Hf-Nb-Pd compound Hf$_2$NbPd$_9$ [P4/mmm, no. 123], Hf-site Ti, 1-in-4 replacement; DFT-r2SCAN; energy of substitution 0.62 eV
ScAsSe [Pnma, no. 62], (001)-oriented surface, 13.6-Å-thick slab; HISS; conduction band minimum below the vacuum level 4.43 eV
TiAlN (titanium aluminum nitride) [I$\bar{4}$m2, no. 119], neutral Ti antisite on the Al site, 30-atom cell, μ$_i$ = μ$_i$(pure element); DFT-PBEsol; energy of formation -1.94 eV
Mg$_2$SeI$_2$, Se-site Sb in a sheet, 1-in-7 replacement; DFT-HSE06; theoretical maximum bandgap in the neighbourhood of the Fermi energy 1.512 eV; theoretical energy gap between occupied and unoccupied states 1.387 eV; total spin moment m$_s$ of the cell 1 Bohr magnetons; largest on-site spin moment 0.455 Bohr magnetons
TiCo4Ge6 [I-42m]; DFT-HSE06 (remark: doubtful: it includes the strain energy of another functional's geometry); formation enthalpy -0.04 eV/atom
Zn$_5$Cd$_3$S$_5$Se$_3$ [Pm, no. 6], Zn-site Bi (site 3 of 5), 1-in-10 replacement; PBE0-1/3 (remark: doubtful); theoretical maximum bandgap in the neighbourhood of the Fermi energy 1.770 eV
La$_5$PSe$_4$ [I4/mmm, no. 139], (110)-oriented surface, 9.0-Å-thick slab; r2SCAN+rVV10; work function 2.43 eV
MoWGe$_2$Si$_2$ [P4/mmm, no. 123]; DFT (LDA); DOS within ~0.4 eV of E$_F$ 0.200 states/eV per atom
Rb$_2$YScS$_4$ (rubidium yttrium scandium sulfide), (11-20) film, ~8 Å thick, outermost Rb replaced by Cs; DFT (LDA); ionisation energy 4.57 eV
Au-Ga compound AuGa [P6$_3$/mmc, no. 194], (11$\bar{2}$0)-oriented surface, 5.8-Å-thick slab; r2SCAN+SOC; work function 4.41 eV
RhYPO [P4/nmm, no. 129], (100)-oriented surface, 7.8-Å-thick slab; DFT (LDA); theoretical energy band gap 0.00 eV
CuFeCoSn2 [Pmma]; DFT-r2SCAN; magnetization M 0.68 μ_B/atom
Ti3WRu2 [P4/mmm]; DFT-PBEsol; lowest zone-center optical phonon frequency (negative if imaginary) 101.4 cm^-1
FePtCu [Imm2], neutral Fe-on-Cu antisite, 27-atom cell; DFT-PBEsol; DOS within ~0.4 eV of E$_F$ 0.671 states/eV per atom; spin polarisation in the vicinity of the Fermi level -43.11 %; total spin moment m$_s$ of the cell 31 Bohr magnetons; largest on-site spin moment 2.912 Bohr magnetons
Ca$_2$RhN$_2$ (calcium rhodium nitride) [I4/mmm, no. 139], neutral H interstitial, 25-atom cell, μ$_i$ = μ$_i$(pure element); DFT-PBEsol; energy of formation -0.49 eV
Ni-Al compound NiAl$_8$ [I4/mmm, no. 139], Al-site Ga (next to 11 Al and 1 Ni), 1-in-24 replacement; DFT-PBEsol; DOS within ~0.4 eV of E$_F$ 0.415 states/eV per atom
germanium(II) sulfide [P3m1, no. 156], sheet, 5-layer stack; DFT (LDA) (remark: doubtful); work function 5.70 eV; vs observed: GeS (Pnma): work function 5.32 eV (photoemission)
CsRbPtC$_2$ (cesium rubidium platinum carbide) [P3m1, no. 156], neutral Cs antisite on the Rb site, 30 atoms/cell; DSH; theoretical maximum bandgap in the neighbourhood of the Fermi energy 2.756 eV; theoretical energy gap between occupied and unoccupied states 2.756 eV
Zr$_8$C$_2$SO [C2/m, no. 12]; DFT-HSE06; volume per atom 17.5 Å³ per atom
4Hb-tantalum(IV) selenide, Ta-site Ni (site 2 of 2), 1-in-12 replacement; DFT-HSE06 (remark: doubtful: the cells may be in different spin or electronic states, so their differences needn't come from the stated change); DOS within ~0.4 eV of E$_F$ 0.340 states/eV per atom; spin polarisation in the vicinity of the Fermi level -9.02 %; total spin moment m$_s$ of the cell 4.658 Bohr magnetons
Sc-Hf-In compound Sc$_2$HfIn$_3$ [P4/mmm, no. 123], (101)-oriented surface, 6.1-Å-thick slab; DFT-r2SCAN; DOS within ~0.2 eV of E$_F$ 0.846 states/eV per atom
BaMn$_2$Ge$_2$ (barium manganese germanide) [I4/mmm, no. 139], (101)-oriented surface, 3.8-Å-thick slab; DFT-HSE06; magnetization M 1.60 μ_B/atom
Sr-La-Ag-Al compound SrLa$_2$Ag$_2$Al$_7$ [C2/m, no. 12], neutral H interstitial, 36 atoms/cell; OFR2; DOS within ~0.4 eV of E$_F$ 0.410 states/eV per atom
Nb2WAlC2 [P63mc]; r2SCAN+SOC; DOS within ~0.4 eV of E$_F$ 0.387 states/eV per atom
La$_3$CoAl$_3$Si$_2$ (lanthanum cobalt aluminum silicide), (10-10) film, film thickness ~12 Å, plane indexed on the ordered lattice, Lu replacing the outermost La atoms; DFT-PBEsol; DOS within ~0.2 eV of E$_F$ 0.543 states/eV per atom
Ga$_2$SeTe$_2$ [Cc, no. 9]; DFT-HSE06; volume per atom 30.5 Å³ per atom
wurtzite cadmium monosulfide, Cd-site Lu, 1-in-18 replacement; PET-OMAD-S (machine-learned potential); energy of substitution -2.06 eV
Ni$_6$Zn$_2$N (nickel zinc nitride) [Fm$\bar{3}$m, no. 225], (111)-oriented surface, 16.6-Å-thick slab; DFT-PBEsol; work function 5.31 eV
Cu$_3$ScIn$_2$O$_6$ (copper scandium indium oxide) [C2/m, no. 12]; DFT-HSE06; Debye temperature from elastic constants 380.9 K
Ag4Cu, (001) film, about 11 Å thick ({103} on the underlying tetragonal axes), with Zn for the outermost Ag; DFT (LDA); DOS within ~0.2 eV of E$_F$ 0.350 states/eV per atom
CsGaP [Immm], (100) surface, 7.7 Å film; DFT (LDA); theoretical energy band gap 0.65 eV
Hg6As3PCl4 [P1]; HSE06+D3; mixing enthalpy with respect to P$\bar{1}$ Hg$_3$As$_2$Cl$_2$ and P$\bar{1}$ Hg$_3$P$_2$Cl$_2$ 2.886 meV atom⁻¹